DFT results

We ran r²SCAN on CrKTe₂ (space group P3̄m1) and found that its volume is 29.7 A^3/atom.
We ran r²SCAN on γ-Ca2SiO4 (space group Pnma) and found that its crystal density is 2.98 g/cm3, its energy above the convex hull of competing phases is -24 meV/atom and its cohesive energy (E_coh) is 6.21 eV/atom. In the lab, it shows a density of 2.97 g/cm³ (γ, 298 K).
We ran r2SCANh on gamma-silver(I) tungstate and found that its volume is 14.6 A^3/atom.
We ran r2SCAN+rVV10 on (H₃O)BPO₄(OH)·3H₂O (space group P1) and found that its calculated energy gap is 6.35 eV.
When Ba2ScWO6 (space group R-3m) is calculated with r2SCAN+U, the magnetization M is 0.00 μB/atom.
When BaCaAg (space group Pnma) is calculated with r²SCAN, the magnetization M is 0.00 μB/atom.
When CuHfF6 (space group I4/mmm) is calculated with r²SCAN, the magnetization M is 0.12 μB/atom.
When Al₃C₄U₂ (space group P6₃/mmc) is calculated with PBE, the crystal density is 8.58 g/cm3, the energy above the convex hull of competing phases is 5 meV/atom, the cohesive energy (E_coh) is 6.21 eV/atom and the Fermi-level density of states is 1.07 per eV per atom.
We ran r2SCAN+U on CeLuO₆Pa (space group P3̄m1) and found that its magnetization M is 0.00 μB/atom.
When CsCoFeO4 (space group I-4) is calculated with r2SCAN+rVV10, the volume is 19.7 A^3/atom.
When Ca₂GaSi (space group Amm2) is calculated with r²SCAN, the volume is 25.0 A^3/atom.
When CuF₃ (copper(III) fluoride) (space group R3̄c) is calculated with r2SCAN+rVV10, the magnetization M is 0.00 μB/atom.
We ran r2SCAN+U on CoF₂ (cobalt fluoride) (space group I4̄2d) and found that its largest atomic magnetic moment is 2.53 μ_B, its Js is 0.00 T and its energy by which FM order is favored over the best competing order is -23 meV per magnetic atom. In the lab, CoF2 (rutile, P42/mnm) shows an ordered moment of 2.57 μB (powder, for Co, neutron diffraction).
We ran r2SCAN+rVV10 on Eu₂I₂Te (space group P3̄m1) and found that its magnetization M is 2.80 μB/atom.
When needle-like SrHfSe3 (space group Pnma) is calculated with r2SCAN+D3, the magnetization M is 0.00 μB/atom.
When Co₂O₅Rb₃ (space group Cm) is calculated with r2SCAN+U, the ΔHf is -1.34 eV/atom.
When LaOs2Al2 (space group I4/mmm) is calculated with r²SCAN, the volume is 19.3 A^3/atom.
We ran HSE06 on Ba₂O₉Ra₂Ta₂ (space group P3̄m1) and found that its magnetization M is 0.00 μB/atom.
We ran r2SCAN+U on Fe₂Li₃O₈Si₂ (space group P1) and found that its calculated smallest direct gap is 0.67 eV.
When Cu₂O₄W (space group Fmm2) is calculated with HSE06, the HSE06 band gap is 1.05 eV. Experiment gives Cu2O4W (P1) a band gap of 1.97 eV (powder, diffuse reflectance).
We ran r2SCAN+U on F₆GaMo (space group R3̄) and found that its crystal density is 4.56 g/cm3 and its energy above the convex hull of competing phases is -5 meV/atom.
We ran r2SCAN+rVV10 on Bi₄MgTe₇ (space group P3̄m1) and found that its calculated energy gap is 0.82 eV.
When As₄CoRu (space group C2/m) is calculated with r²SCAN, the ΔHf is -0.35 eV/atom.
When CsTi3Bi5 (space group P6/mmm) is calculated with PBEsol, the volume is 29.9 A^3/atom.
When HgIn₂S₃Se (space group R3̄m) is calculated with r2SCAN+rVV10, the ΔHf is -0.63 eV/atom.
When BrCl₃Pb₂ (space group Pmn2₁) is calculated with r2SCAN+rVV10, the calculated smallest direct gap is 4.17 eV.
When LiNaO₆Ru₂ (space group R3̄) is calculated with r²SCAN, the crystal density is 5.31 g/cm3, the energy above the convex hull of competing phases is 42 meV/atom and the cohesive energy (E_coh) is 4.63 eV/atom.
When Ge₆Ni₇Ti₆ (space group Cm) (spin-paired calculation) is calculated with PBE, the crystal density is 6.75 g/cm3, the cohesive energy (E_coh) is 5.23 eV/atom and the Fermi-level density of states is 0.16 per eV per atom.
When CsHg (space group P1̄) is calculated with PBE, the ΔHf is -0.25 eV/atom.
We ran r²SCAN on Cr₃FeS₆ (space group I4₁/amd) and found that its calculated energy gap is 0.30 eV.
When TlTe (thallium monotelluride) (space group I4/mcm) is calculated with r2SCAN+rVV10, the crystal density is 8.46 g/cm3, the energy above the convex hull of competing phases is -2 meV/atom, the cohesive energy (E_coh) is 2.70 eV/atom and the Fermi-level density of states is 0.29 per eV per atom. When TlTe (I4/mcm) is measured, the density is 8.42 g/cm³ (tetragonal).
When Cl₄MnNa (space group P2₁/c) is calculated with r2SCAN+U, the largest atomic magnetic moment is 3.78 μ_B, the Js is 0.32 T and the energy by which FM order is favored over the best competing order is 2.5 meV per magnetic atom.